Computed values

MnTe in Fm-3m, +0.5% equibiaxial strain in (111) by r2SCAN (remark: not the ground state) -> density of states at the Fermi level 0.366 states/eV per atom, mean Fermi velocity ⟨v_F⟩ 6.430 10⁵ m/s, spin polarization near the Fermi level 14.86 %, largest single-site spin moment (m_max) 4.389 Bohr magnetons [experiment: unstrained MnTe (NiAs type, P63/mmc): ordered moment = 5 μB (for Mn)]
VB in Fm-3m by LDA -> density of states at the Fermi level 0.266 states/eV per atom, mean Fermi velocity ⟨v_F⟩ 4.351 10⁵ m/s, shear modulus (VRH average) 158.6 GPa, VRH-averaged elastic modulus E 395.5 GPa, C11 619.0 GPa, C12 81.41 GPa
Pb3Ge5 in Cm, in the Sn3Ge5 lattice by PBE -> density of states at the Fermi level 0.187 states/eV per atom
C15 HfNi2 in Fd-3m by LDA -> density of states at the Fermi level 0.683 states/eV per atom
Mg7La in P4/mmm, +2% biaxial strain in the (001) plane by PBEsol -> density of states at the Fermi level 0.567 states/eV per atom, strain energy per atom 3.090 meV/atom, mean biaxial stress (tension positive) 0.974 GPa
FeTe2 in P63/mmc by rev-vdW-DF2 -> density of states at the Fermi level 0.831 states/eV per atom, spin polarization near the Fermi level -29.95 %, largest single-site spin moment (m_max) 1.704 Bohr magnetons, energy per atom referenced to the Pnnm structure 180.7 meV/atom
BiGaSe2Te in R3m by LDA -> density of states at the Fermi level 0.089 states/eV per atom
SrPbZrNbO6 in I-4 by vdW-DF-C09 -> density of states at the Fermi level 0.329 states/eV per atom
Zn2AsI in P-6m2 by PBEsol -> density of states at the Fermi level 0.199 states/eV per atom, mean Fermi velocity ⟨v_F⟩ 5.870 10⁵ m/s
Mg2BiVN4 in I-4m2, in the Mg2BiNbN4 lattice by SCAN -> density of states at the Fermi level 0.316 states/eV per atom
HfTiN2 in Pmmn, shear strain of +3.6% between the [010] and [001] directions by PBE -> density of states at the Fermi level 0.308 states/eV per atom, strain energy per atom 3.808 meV/atom, shear stress σ_s 3.144 GPa
Ag2O in Fm-3m, in the Na2O lattice by LDA -> density of states at the Fermi level 0.846 states/eV per atom, mean Fermi velocity ⟨v_F⟩ 1.155 10⁵ m/s, C11 255.1 GPa, C12 153.8 GPa, C44 -9.78 GPa
Co in Fm-3m by PBE -> density of states at the Fermi level 1.132 states/eV per atom, mean Fermi velocity ⟨v_F⟩ 3.908 10⁵ m/s, spin polarization near the Fermi level -74.81 %, largest single-site spin moment (m_max) 1.655 Bohr magnetons, shear modulus (VRH average) 103.8 GPa, VRH-averaged elastic modulus E 268.3 GPa [experiment: Young's modulus = 199.7 GPa (β (fcc), 298 K); Co (P63/mmc): shear modulus = 79 GPa; Co (cubic close-packed (fcc), nanocrystalline, Fm-3m): ordered moment = 1.8 μB (film, 21.6 nm, for Co, 300 K, SQUID magnetometry)]
SrHfBi2Sb4 in P4/mmm, +1% equibiaxial strain in (001) by PBE (remark: doubtful) -> density of states at the Fermi level 0.617 states/eV per atom
Sn2PI in Pmc21, -0.75% equibiaxial strain in (100) by r2SCAN+rVV10 -> density of states at the Fermi level 0.213 states/eV per atom
TaP in P-6m2, on the lattice of MoP by PBE+rVV10L -> density of states at the Fermi level 0.147 states/eV per atom